DFT results

When MgCd₂Zn₃O₆ (P3m1) is calculated with MACE-MPA-0 (machine-learned potential), the min. optical phonon freq. at Γ (imag. as negative) is 29.32 cm^-1.
When KRbCaZn₂Se₄ (Cm) is calculated with PBEsol, the static dielectric constant ε0 is 10.7.
When SiSSe (Ima2) (at p = 2 GPa) is calculated with HSE06+D3, the min. optical phonon freq. at Γ (imag. as negative) is 79.91 cm^-1.
When SnSi₂Ge₂ (Cm) is calculated with PBEsol, the mean atomic volume is 23.6 Å³ per atom.
When ZnPbAs₂ (R3m) is calculated with v2-sregTM, the density of states within about 0.2 eV of the Fermi energy is 0.121 states/eV per atom.
When magnesium pyrovanadate (Mg₂V₂O₇) (C2/m) is calculated with PBEsol, the mean atomic volume is 12.0 Å³ per atom. Measurements on Mg2V2O7 (P-1) find a volume of 12.13 Å³/atom (diffraction).
When BaBi₂O₆ (P3̄1m) is calculated with r2SCAN, the crystal density is 6.853 g/cc, the mean nearest-neighbour distance is 2.188 Å, the unit-cell edge length a is 5.619 Å, the lattice parameter c is 5.771 Å and the average distance from Bi to its 6 nearest neighbors is 2.121 Å. In experiments on it, a = 5.575, c = 5.738 Å (synchrotron powder XRD).
We ran MACE-MPA-0 (machine-learned potential) on Ta₂AlW₆Ti₃ (Imm2) and found that its transverse sound velocity vt of the polycrystalline aggregate is 2.419 km s⁻¹ and its elastic-constant Debye temperature TD is 318.0 K.
When In₄Al₂AsBi₅ (P3m1) (at the lattice parameters of In₄Al₂AsSb₅) is calculated with PBEsol (remark: without LO-TO splitting), the ω_max(Γ) is 299 cm^-1.
We ran TM on TiAgB (Cmcm) (-2.4% biaxial strain in the (100) plane) and found that its density of states within about 0.2 eV of the Fermi energy is 0.354 states/eV per atom and its average of the two in-plane principal stresses (tension taken as positive) is -7.348 GPa.
When MoCuPt (I4mm) is calculated with r2SCAN, the out-of-plane (c-axis) ρλ product is 15.87 10⁻¹⁶ Ω m².
We ran PBEsol on KAg₂BiCl₆ (R3̄) and found that its mean atomic volume is 30.1 Å³ per atom.